Simulation summary

With r2SCAN, we obtain for Al3 As2 Sb1 (Cm) a mean atomic volume of 24.9 Å³/atom.
With PBE+D3(BJ), we obtain for Cl4 Zr1 (P2/c) (at 8 GPa) (remark: doubtful) a hole effective mass mh* harmonically averaged over directions of 1.094 m_0.
With PBE, we obtain for Mg3 Se2 Sn1 Te2 (Pmmm) ([001] axis strained uniaxially by +2.25%) a mean atomic volume of 26.5 Å³/atom.
With PBE, we obtain for Fe1 Mn1 Pd1 Pt1 (Pmmm) (at 2.5 GPa) a magnetization M of 0.00 μB/atom.
With PBEsol, we obtain for Cd (I4/mmm) an electronic DOS in a window of about ±0.2 eV centered on the Fermi energy of 0.297 states/eV per atom, a mean magnitude of the group velocity on the Fermi surface of 14.47 10⁵ m/s, a C11 of 56.18 GPa, a C12 of 56.75 GPa, a C13 of 44.54 GPa and a C33 of 144.0 GPa.
With PBEsol, we obtain for Bi1 O3 Tl1 (Pm-3m) a calculated density of 10.02 g/cm3, an average nearest-neighbor distance of 2.298 Å, a lattice parameter a of 4.245 Å and an average nearest-neighbor distance at the 12-coordinate Tl site of 3.002 Å.
Calculations on Al2 Ga3 Sb5 (I-4m2) with PET-OMAD-S (machine-learned potential) yield a mean atomic volume of 28.8 Å³/atom.
Calculations on marcasite-type RuAs2 (Pnnm) ([010] axis strained uniaxially by +1.5%) with RPBE yield a calculated direct band gap of 0.756 eV.
Calculations on Fe3 Pd1 (Cmmm) with PW91 yield a magnetization M of 2.07 μB/atom.
Calculations on Bi4 Ge1 Sn1 Te8 (C2/m) ((001) plane strained biaxially by -1.5%) with GFN1-xTB (tight binding) (remark: doubtful: it relaxed to a cell whose proportions differ from the given one's by over 8%) yield a mean atomic volume of 27.5 Å³/atom.
Calculations on Re2 Sn1 Te8 W1 (Pm) with r2SCAN (remark: doubtful: it includes the strain energy of another functional's geometry) yield a formation energy from the elements of 0.09 eV atom⁻¹.
With LDA, we obtain for MgZnO2 (Pmc21) a calculated direct band gap of 2.198 eV. Experiment gives MgZnO2 (alloy, P63mc) a band gap of 4.5 eV (film).
With r2SCAN, we obtain for Cl1 K1 O3 (R3m) a hole effective mass mh* harmonically averaged over directions of 3.648 m_0.
Calculations on Hf1 Pt1 S2 Te2 (Pm) ((001) plane strained biaxially by -2%) with rev-vdW-DF2 yield a d_max from S to its first coordination shell of 2.613 Å and a strain perpendicular to the (001) plane of 2.263 %.
Calculations on Hf2 S6 Zr1 (P-3m1) with LDA yield a mean atomic volume of 20.7 Å³/atom.
With r2SCAN, we obtain for Pt1 S4 Zr1 (P2/m) ((100) plane strained biaxially by +1.5%) a hole effective mass mh* harmonically averaged over directions of 0.693 m_0.
Calculations on cubic CsHgCl3 (+1.5% [110] uniaxial strain, lateral dimensions fixed) with PBEsol+D3 yield a calculated band gap Eg of 0.00 eV.
With r2SCAN+rVV10, we obtain for Mo1 Nb1 S8 W2 (P-6m2) a formation energy from the elements of -1.07 eV atom⁻¹.
With rev-vdW-DF2, we obtain for orthorhombic GeS (Pnma) ((100) plane strained biaxially by +1%) a lattice parameter a of 10.52 Å, a b-axis lattice constant of 3.722 Å, a unit cell dimension c of 4.320 Å, a calculated density of 4.110 g/cm3, an average nearest-neighbor distance of 2.458 Å and a shortest bond length from Ge to its first coordination sphere of 2.458 Å. Measurements on GeS (orthorhombic layered, Pnma) find a = 10.494, b = 3.642, c = 4.305 Å (single crystal, 300 K, single-crystal XRD, on the paper's own axes). Measurements on unstrained GeS (orthorhombic, B16 type, Pnma) find a density of 4.2 g/cm³.
Calculations on NiAs-type TiS with r2SCAN yield a lowest optical phonon frequency at Γ (imaginary shown as negative) of 244.8 cm^-1.
With rSCAN, we obtain for fluorite-type CuAl2 a mean atomic volume of 15.7 Å³/atom. In the lab, CuAl2 (I4/mcm) shows a volume of 14.96 Å³/atom (diffraction).
Calculations on layered hexagonal AlN (P6_3/mmc) with r2SCAN yield a calculated direct band gap of 3.688 eV. Measurements on AlN (F-43m) find a smallest direct gap of 5.93 eV (film, spectroscopic ellipsometry).
Calculations on Y3Ni4Ge4 (Immm) with PBE yield a magnetization M of 0.00 μB/atom.
Calculations on a 2D sheet of Bi1 Sb1 Sn1 Te4 (in-plane εxx = εyy = +3%) with HSE06@PBE yield an ionisation energy of 5.36 eV.
Calculations on Al1 Ga1 In1 Sb3 (P3m1) with SevenNet-0 (machine-learned potential) yield a C44 of 13.63 GPa, a polycrystalline Poisson's ratio ν (Hill average) of 0.348, an empirical Vickers hardness estimate of 2.114 GPa, an aggregate compressional wave velocity VP of 3.477 km/s, a transverse wave speed cT in a polycrystalline solid of 1.681 km/s and an elastic-constant Debye temperature TD of 176.8 K.
Calculations on GeZr2NbO8 (P-4m2) (on the lattice of HfZr2NbO8) with PBE (remark: doubtful) yield an electronic DOS in a window of about ±0.4 eV centered on the Fermi energy of 0.214 states/eV per atom.
Calculations on O4 Ta1 V1 (Cmmm) (at 15 GPa) with PBEsol yield a calculated band gap Eg of 0.00 eV.
With PBE, we obtain for Se5 Ta1 V1 (I4mm) (at 1.5 GPa) a mean atomic volume of 36.2 Å³/atom.
Calculations on Al2 O6 Pb1 Zr1 (P4/mmm) (at 4 GPa) with PET-OMAD-S (machine-learned potential) yield a mean atomic volume of 9.9 Å³/atom.
With PET-OMat-S (machine-learned potential), we obtain for In2 Te5 (I4/m) a lowest optical phonon frequency at Γ (imaginary shown as negative) of 47.63 cm^-1.
With PBE, we obtain for Al1 N6 Sc5 (C2/m) ((001) plane strained biaxially by +1%) a calculated band gap Eg of 0.16 eV.
Calculations on CaSrO4 (I422) (on the lattice of BaSrO4) with PBE yield a calculated band gap Eg of 2.19 eV.